At the HSE06@PBE level, the (110) surface of LiAgF2 in I-42d (9.2 Å film) shows a calculated minimum direct energy gap of 3.596 eV.

At the r2SCAN+D3(BJ) level, a sheet of Mg3ICl5 in P31m (1 layer) shows an E_vac − E_CBM of 1.66 eV.

At the PBEsol level, a PdCoFe(1 1 0) slab in I4mm, tetragonal (9.7 Å thick film) shows a ⟨dNN⟩ of 2.410 Å, a separation of the film's two opposite outermost atomic planes of 7.717 Å and a minimum interatomic distance of 2.289 Å.

At the PET-OMAD-S (machine-learned potential) level, Sn4PbSe5 in I4/mmm, tetragonal (remark: without LO-TO splitting) shows a top zone-centre optical mode of 134 cm⁻¹.

At the rev-vdW-DF2 level, a two-dimensional structure of WSeTe in P-3m1, trigonal (2 layers thick) shows an E_vac − E_CBM of 3.52 eV.

At the HSE06@PBE level, a two-dimensional structure of tungsten sulfoselenide in C2/m, monoclinic (4 layers thick) shows a calculated minimum direct energy gap of 1.962 eV. Experimentally, WSeS (alloy, P63/mmc) has an optical gap of 1.77 eV (1 layer, micro-photoluminescence peak).

At the r²SCAN level, the (100) surface of HfZr3N4 in Imm2 (7.9 Å film) shows a γ_surf of 2.61 J/m².

According to LDA, CaSnTe2 in P4/mmm (remark: doubtful) has a formation energy referenced to the Fm-3m phases of SnTe and CaTe of 21.55 meV/atom.

At the HSE06@PBE level, a (11-20) film of MgZnO2 (about 8 Å thick ({110} on the underlying cubic axes)) shows an E_vac − E_VBM of 6.97 eV.

At the PBE level, a neutral vacancy on the Hf sublattice in Zr2HfS6 in P-3m1, trigonal (36-site supercell, all Δμ = 0 relative to the elemental phases) (remark: doubtful: it includes the strain energy of another functional's geometry) shows a formation energy E_f of 3.36 eV.

At the PBE0@PBE level, a (100) film of GeSiN2O (about 10 Å thick (on the ordered crystal's own axes)) shows a calculated minimum direct energy gap of 5.290 eV.

According to PBEsol, a CdAg2Li(1 1 0) slab in Fm-3m, cubic (4.6 Å thick film) (remark: doubtful) has a DOS near EF (about ±0.2 eV) of 0.368 states/eV per atom.

At the PBEsol level, SnGeSi10 in Pm, monoclinic shows a ΔEf of 0.04 eV/atom.

At the HSE06 level, the (11-20) surface of CdZnSeTe in R3m (4.3 Å film) shows an E_vac − E_VBM of 6.07 eV.

According to EAM (force field), TiCoNi2Al2 in P3m1 has a frequency of the lowest Γ-point optical mode (negative values denote imaginary frequencies) of 103.8 cm⁻¹.

According to PBE+D3(BJ), a sheet of TiSn2S4Se2 in Cm (1 layer) (remark: doubtful) has an E_vac − E_VBM of 6.01 eV.

According to EAM (force field), an AuCoFe2(1 1 0) slab in Pmmm, orthorhombic (6.5 Å thick film) has a γ_surf of 1.44 J/m².

At the RPBE+D3 level, a substitutional In impurity at the Sn site (next to 3 Ge and 1 Sn) in ordered Sn0.5Si0.125Ge0.375 in P3m1, trigonal (ε_biaxial = +3%, strain plane (0001) in the ordered-cell basis, In doping level 6.25%) shows a DOS near EF (about ±0.4 eV) of 0.157 states/eV per atom.

At the r²SCAN level, aluminum monoselenide in C2/m, monoclinic shows a calculated minimum direct energy gap of 2.524 eV.

According to LDA, ordered In0.5Al0.5N in Pm, monoclinic has a volume per atom of 12.6 Å3/atom.

According to PBEsol, the (11-20) surface of Hg2Zn3S4Se in R3m (7.9 Å film) has an E_vac − E_CBM of 4.39 eV.

At the LDA level, CoPdOSe in R3m, rhombohedral shows a DOS near EF (about ±0.2 eV) of 0.750 states/eV per atom and a mean Fermi velocity ⟨vF⟩ of 1.846 10⁵ m/s.

At the PBEsol level, an AuInSb2(11-20) slab in R3m, rhombohedral (4.5 Å thick film) (remark: doubtful) shows a DOS near EF (about ±0.2 eV) of 0.385 states/eV per atom.

According to AM05, a neutral vacancy on the Ta sublattice in Ta3ZrC4 in Pm-3m, cubic (32-site supercell, all Δμ = 0 relative to the elemental phases) (remark: doubtful: it includes the strain energy of another functional's geometry) has a formation energy E_f of 5.22 eV.